MoIrSiGe (space group Pmm2) (under 9 GPa pressure) was studied in r²SCAN, where its volume per atom equals 14 A^3/atom. Th2Zn17-type Sm$_2$Fe$_{15}$Si$_2$ was studied in GGA-PBE, where its volume per atom equals 13 A^3/atom. SrHoNiAs2 (space group Cmc21) was studied in GGA-PBE, where its volume per atom equals 23 A^3/atom. Within GGA-PBEsol, BaMgSe$_2$ (space group R$\bar{3}$m) (under 2 GPa pressure) is found to have a volume per atom of 26 A^3/atom. MoSeTe (space group R3m) was studied in PET-OMat-S+D3(BJ) (machine-learned potential), where its volume per atom equals 22 A^3/atom. Within r²SCAN, InBAsSb (space group Pm) is found to have a volume per atom of 23 A^3/atom. CSi$_7$ (space group P$\bar{4}$3m) was studied in LDA, where its volume per atom equals 17 A^3/atom. Within GGA-PBE, TlHF$_2$ (space group P4/mmm) is found to have a volume per atom of 19 A^3/atom. Within PET-OMAD-S (machine-learned potential), Co2InSb (space group C2/m) is found to have a volume per atom of 16 A^3/atom. TaSbO$_5$ (space group Amm2) was studied in GGA-PBEsol, where its volume per atom equals 14 A^3/atom. Within rev-vdW-DF2, InAlSeTe (space group P3m1) is found to have a volume per atom of 30 A^3/atom. Y$_2$AlBN$_4$ (space group Cm) was studied in MACE-MPA-0 (machine-learned potential), where its volume per atom equals 13 A^3/atom. Within PBE+D3(BJ), WMoS$_2$Se$_2$ (space group P3m1) (uniaxially strained by +2% along [11$\bar{2}$0]) is found to have a volume per atom of 19 A^3/atom. Na$_2$Sb$_4$O$_{11}$ (space group R$\bar{3}$c) (+1% (10$\bar{1}$0) biaxial strain) was studied in PET-OMat-S+D3(BJ) (machine-learned potential), where its volume per atom equals 12 A^3/atom. Cd$_2$SSe (space group Cm) was studied in SevenNet-0 (machine-learned potential), where its volume per atom equals 28 A^3/atom. Ga$_3$AlB$_2$N$_6$ (space group Cm) (under 10 GPa pressure) was studied in GGA-PBEsol, where its volume per atom equals 9 A^3/atom. TaMo6 (space group Fmmm) was studied in EAM (force field), where its volume per atom equals 16 A^3/atom. RuAl2 (space group I4/mmm) (-0.5% uniaxial strain along [100]) was studied in GGA-PBEsol, where its volume per atom equals 14 A^3/atom. Within GGA-PBE, LiCaCu$_4$ (space group Cmmm) is found to have a volume per atom of 16 A^3/atom. Within r²SCAN, BaCaSn2O6 (space group P4/mmm) is found to have a volume per atom of 14 A^3/atom. Ga2PAs (space group Pmn21) (+2% biaxial strain in the (001) plane) was studied in PET-OMat-S (machine-learned potential), where its volume per atom equals 23 A^3/atom. La$_2$Ti$_2$O$_7$ (lanthanum dititanate) (space group Cmc2$_1$) was studied in r²SCAN, where its volume per atom equals 13 A^3/atom. Experiment gives La2Ti2O7 (P21) a volume of 12.65 Å³/atom (diffraction). Ga$_2$Al$_2$N$_2$AsP (space group P2) (+1.5% (001) biaxial strain) was studied in r²SCAN, where its volume per atom equals 16 A^3/atom. Within GGA-PBEsol, CsCl-type TiAu is found to have a volume per atom of 17 A^3/atom. In experiments on TiAu (Pm-3m), the volume is 17.23 Å³/atom (diffraction). Within PET-OMat-S (machine-learned potential), Ca3Ag3PBi2 (space group P-6) is found to have a volume per atom of 25 A^3/atom. Within GGA-PBE, CsK2ScV2O8 (space group P-3m1) is found to have a volume per atom of 17 A^3/atom. Within rev-vdW-DF2, TaMoSe4 (space group P-6m2) (-0.8% uniaxial strain along [11-20]) is found to have a volume per atom of 21 A^3/atom. Within MACE-MPA-0 (machine-learned potential), CuCoS$_2$ (space group P$\bar{6}$m2) is found to have a volume per atom of 16 A^3/atom. Ta$_2$Nb$_3$VN$_6$ (space group P3m1) was studied in PET-MAD-S 1.6 (machine-learned potential), where its volume per atom equals 10 A^3/atom. Sn$_3$GeSi$_2$N$_8$ (space group Pm) (-1.2% (001) biaxial strain) was studied in MACE-MPA-0 (machine-learned potential), where its volume per atom equals 14 A^3/atom. PrCoP$_2$ (space group Cmce) was studied in GGA-PBE, where its volume per atom equals 18 A^3/atom. CaC$_2$ (calcium dicarbide) (space group I4/mmm) was studied in GGA-PBEsol, where its volume per atom equals 15 A^3/atom. When CaC2 (P-1) is measured, the volume is 16.32 Å³/atom (diffraction).